DFT results

According to r²SCAN, ScTiO3 (R-3c) has a magnetic moment per atom of 0.2 μB per atom. According to r²SCAN, BaCaTi2O6 (Pmm2) has a longest O bond length in the first coordination shell of 2.015 angstrom. At the PBE+D3(BJ) level, Mo3SnS6Se2 (P3m1) shows a calculated density of 5.535 g/cm3, an average nearest-neighbor distance of 2.469 angstrom, a lattice parameter a of 3.291 angstrom, a c-axis length of 24.21 angstrom and an avg. NN distance at the Sn site (6 neighbors) of 2.521 angstrom. At the GGA-PBEsol level, Sr3ZrHf2O9 (P4/mmm) shows an E_f of -3.4 eV atom⁻¹. At the PET-OMat-S (machine-learned potential) level, WSi2C3 (P3m1) shows an E_f of 0.1 eV atom⁻¹. At the LDA level, cubic SrHfO3 shows a compression modulus of 192 GPa. According to r²SCAN, Li8VO6 (R-3) (remark: doubtful: it includes the strain energy of another functional's geometry) has an E_f of -2.2 eV atom⁻¹. According to GGA-PBEsol, Ba2ZrTiO6 (P4/mmm) (at 4 GPa) has a hole effective mass mh* harmonically averaged over directions of 1.225 mₑ. At the GGA-PBEsol level, a sheet of SnSSe (uniaxially strained by -1.2% along a shortest lattice vector) shows a hole effective mass mh* harmonically averaged over directions of 0.333 mₑ, an E_strain of 1.250 meV/atom and an in-plane uniaxial stress (+ tensile, − compressive) of -0.817 N/m. According to r²SCAN, CuMnO2 (P-1) has an atomic volume of 11 Å³ per atom. In the lab, CuMnO2 (C2/m) shows a volume of 11.38 Å³/atom (diffraction). At the HSE06@PBE level, MgZnO2 (P-4m2) (-1.6% (110) biaxial strain) shows a calculated min. direct gap of 3.593 eV. Measurements on MgZnO2 (alloy, P63mc) find a band gap of 4.5 eV (film). At the GGA-PBE level, Ti2WNiSi4 (Pm) (remark: doubtful: it includes the strain energy of another functional's geometry) shows an E_f of -0.4 eV atom⁻¹. According to GGA-PBE, Sn3SiC4 (Amm2) (Ima2 configuration) has a calculated E_gap of 0.9 eV. According to GGA-PBE, Ru2Nb3C2N3 (Amm2) has a calculated density of 8.534 g/cm3, an average nearest-neighbor distance of 2.195 angstrom, a lattice parameter a of 2.842 angstrom, a lattice parameter b of 2.930 angstrom, a c-axis length of 25.56 angstrom and an avg. NN distance at the Ru site (6 neighbors) of 2.200 angstrom. According to GGA-PBE, orthorhombic tridymite (SiO2) (C2221) has an electron band mass of 0.56 mₑ. As measured, SiO2 (amorphous) has an electron mass of 0.5 m_e (film, tunnelling effective mass, thermally grown thin oxide, Fowler-Nordheim tunnelling). At the MACE-MPA-0 (machine-learned potential) level, Hf2TaNbC4 (C2/m) shows a compression modulus of 320 GPa.